| Compound | Symmetry | measured | Method | Remark | Result |
|---|---|---|---|---|---|
| α-GaTe | - | a = 17.404, b = 4.077, c = 10.456 Å (on the paper's own axes) | revTPSS | - | unit-cell edge length a 18.232 angstrom; cell parameter along the b axis 4.089 angstrom; c-axis length 10.808 angstrom; angle β between lattice vectors a and c 108.01 degrees |
| AgInTe2 | I-42d | a = 6.42, c = 12.59 Å (chalcopyrite, 298 K) | vdW-DF-cx | - | unit-cell edge length a 6.457 angstrom; c-axis length 12.807 angstrom |
| rutile (TiO2) | - | a = 4.58 Å (rutile) | vdW-DF2 | - | unit-cell edge length a 4.699 angstrom; c-axis length 3.010 angstrom |
| Th2Se5 | Pbcn | a = 7.922, b = 10.716, c = 7.938 Å (diffraction, on the paper's own axes) | BLYP | - | unit-cell edge length a 8.210 angstrom; cell parameter along the b axis 10.963 angstrom; c-axis length 8.214 angstrom |
| TmPt3 | Pm-3m | a = 4.042 Å (ordered Cu3Au type) | RPBE | - | unit-cell edge length a 4.119 angstrom |
| Re2C | P63/mmc | a = 2.842, c = 9.858 Å (powder XRD) | r2SCAN+rVV10 | - | unit-cell edge length a 2.840 angstrom; c-axis length 9.834 angstrom |
| Ba2B10O17 | P-1 | - | MS2 | it relaxed far from the starting structure | unit-cell edge length a 6.714 angstrom; cell parameter along the b axis 9.978 angstrom; c-axis length 10.153 angstrom; unit cell angle ∠(b, c) 75.41 degrees; angle β between lattice vectors a and c 82.61 degrees; γ 72.84 degrees |
| AlOCl | Pmmn | a = 3.61, b = 3.62, c = 7.67 Å (diffraction, on the paper's own axes) | r2SCAN+rVV10 | - | unit-cell edge length a 3.142 angstrom; cell parameter along the b axis 3.612 angstrom; c-axis length 7.787 angstrom |
| Zr5Sn3 | P63/mcm | a = 8.461 Å (Mn5Si3 type) | rVV10 | - | unit-cell edge length a 8.577 angstrom; c-axis length 5.835 angstrom |
| Rb2CO3 | P21/c | - | r2SCAN+D3 | - | unit-cell edge length a 5.847 angstrom; cell parameter along the b axis 10.079 angstrom; c-axis length 7.191 angstrom; angle β between lattice vectors a and c 99.21 degrees |
| Y5Sn3 | P63/mcm | a = 8.902, c = 6.536 Å (hexagonal, hP16) | BLYP | - | unit-cell edge length a 9.060 angstrom; c-axis length 6.712 angstrom |
| LiCu3TiS4 | P-43m | a = 5.506 Å (single crystal, 293 K, single-crystal X-ray diffraction) | r2SCAN+rVV10 | - | unit-cell edge length a 5.444 angstrom |
| K3GdF6 | P21/c | a = 6.376, b = 6.592 Å (single crystal, single-crystal X-ray diffraction, on the paper's own axes) | LAK | - | unit-cell edge length a 6.311 angstrom; cell parameter along the b axis 6.594 angstrom; c-axis length 10.695 angstrom; angle β between lattice vectors a and c 123.69 degrees |
| ferroelectric LiNbO3 | R3c | a = 5.147, c = 13.856 Å (trigonal R3c, 298 K) | MS2 | - | unit-cell edge length a 5.127 angstrom; c-axis length 13.863 angstrom |
| gamma-Bi2WO6 | - | a = 5.437, b = 16.43, c = 5.458 Å (diffraction, on the paper's own axes) | LAK | - | unit-cell edge length a 5.582 angstrom; cell parameter along the b axis 16.723 angstrom; c-axis length 5.620 angstrom |
| Ba5Nb4O15 | P-3m1 | a = 5.79, c = 11.75 Å (Ba5Ta4O15 type) | r2SCAN meta-GGA | - | unit-cell edge length a 5.812 angstrom; c-axis length 11.826 angstrom |
| Heusler Pd2TiSn | Fm-3m | a = 6.335 Å (cubic MnCu2Al-type full Heusler, 300 K, powder XRD) | DFT (PBE) | - | unit-cell edge length a 6.469 angstrom |
| ZnMn2O4 | I41/amd | a = 8.087 Å (tetragonally distorted spinel, 298 K, face-centred pseudo-cubic cell) | r2SCAN+rVV10 | - | unit-cell edge length a 5.687 angstrom; c-axis length 9.210 angstrom |
| rock salt GdAs | - | a = 5.864 Å | r2SCAN+D3 | - | unit-cell edge length a 5.852 angstrom |
| A15 Nb3Ge | Pm-3n | a = 5.174 Å (A15) | revPBE | - | unit-cell edge length a 5.184 angstrom |
| GaCl3 | C2/m | - | DFT (PBE) | - | unit-cell edge length a 12.916 angstrom; cell parameter along the b axis 7.708 angstrom; c-axis length 7.612 angstrom; angle β between lattice vectors a and c 127.39 degrees |
| CsYHgSe3 | Cmcm | a = 4.223, b = 15.839, c = 10.997 Å (153 K, diffraction, on the paper's own axes) | vdW-DF-cx | - | unit-cell edge length a 4.216 angstrom; cell parameter along the b axis 15.814 angstrom; c-axis length 10.961 angstrom |
| GdC2 | I4/mmm | a = 3.718, c = 6.275 Å (diffraction) | vdW-DF-cx | - | unit-cell edge length a 3.686 angstrom; c-axis length 6.237 angstrom |
| Sr2CdGe2OS6 | P-421m | a = 9.608 Å (single crystal, 296 K, single-crystal X-ray diffraction) | r2SCAN meta-GGA | - | unit-cell edge length a 9.665 angstrom; c-axis length 6.240 angstrom |